rev-vdW-DF2 predicts that a two-dimensional (2D) nanosheet of Ge2SSe [P2_1/m] (4 monolayers) has a valence band maximum below the vacuum level of 4.89 eV. Experiment gives Ge2SSe (alloy, Pnma) an ionisation energy of 5.6 eV (XPS).
DFT (PBE) predicts that the ZrTiGe2Si2(100) surface [C2] (4.4-Å-thick slab) has an average nearest-neighbor distance ⟨d_NN⟩ of 2.507 angstrom, a z_max − z_min of the slab's atomic positions of 4.019 angstrom and a minimum interatomic distance of 2.446 angstrom.
PBEsol+D3 gives GaAl3PSb3 [Pm] an electron effective mass m* of 0.21 m_e.
HSE03 gives a v_O^{0} center (site 1 of 4) in Y2TaNbO8 [C2] (supercell size: 24 atoms) a theoretical maximum bandgap in the neighbourhood of the Fermi energy of 2.978 eV and a theoretical occupied-unoccupied gap of 1.693 eV.
HSE06@PBE predicts that the GeSiO4(100) surface [Pmn2_1] (8.3-Å-thick slab) has a valence band maximum below the vacuum level of 8.27 eV.
DFT (PBE) gives a Hf_Zr center (14-fold site) in Zr5AgSb3 [P6_3/mcm] (10% Hf-doped) a unit-cell edge length a of 8.723 angstrom, a c lattice constant of 5.888 angstrom, an average bond length at the dopant site (14 nearest neighbors) of 3.242 angstrom and a change in average atomic volume of -0.248 %.
PBE+D3(BJ) predicts that a Se_S^{0} center (next to 3 Nb) in WNbS2Se2 [P3m1] (supercell size: 24 atoms, reference: pure elements) has a defect formation enthalpy ΔH_f of 0.56 eV.
DFT (LDA) predicts that NbSeTe [P3m1] (remark: doubtful) has a density of states within about 0.4 eV of the Fermi energy of 0.753 states/eV per atom.
DFT (PBE) gives a v_As^{0} center in SC16 gallium(III) arsenide (32-atom supercell, Ga-rich conditions) a defect formation enthalpy ΔH_f of 1.49 eV.
DFT (PBE) gives the Co2PdNi(110) surface [Pmmm] (6.2-Å-thick slab) a density of states within about 0.2 eV of the Fermi energy of 1.164 states/eV per atom, a spin polarization near the Fermi level of -74.21 % and a largest on-site spin moment of 1.867 μB.
AM05 gives the CoPt(001) surface [Pmma] (9.1-Å-thick slab) a theoretical band gap of 0.00 eV. As measured, bulk CoPt (P4/mmm) has a band gap of 0 eV (metallic, no gap).
HSE06@PBE gives the BeZn2S3(11-20) surface [P3m1] (3.7-Å-thick slab) an E_vac − E_CBM of 2.63 eV.